orthorhombic SnSrO3 (Imma, No. 74) was studied in PBE+D3(BJ), where its computed electronic band gap equals 1.5 eV. In the lab, SnSrO3 (Pnma) shows a band gap of 3.9 eV (powder, 295 K, UV-Vis-NIR reflectance).
Within DFT-PBE, Ni3Ag3Sn2 (P-4m2) (-2% biaxial strain in the (110) plane) is found to have a mean density of states in a window of roughly ±0.2 eV centred on E_F of 0.534 states/eV per atom.
Within SevenNet-0 (machine-learned potential), L12-ordered PtFe3 is found to have a v_L (polycrystal) of 4.126 km/s, an aggregate shear-wave velocity V_S of 1.599 km/s and a Debye temperature Θ_D from the average sound velocity of 229.1 K.
Within SCAN, tetragonal Cu2Na3 (P4/mmm, No. 123) (P = 2 GPa) is found to have a mean density of states in a window of roughly ±0.2 eV centred on E_F of 0.291 states/eV per atom.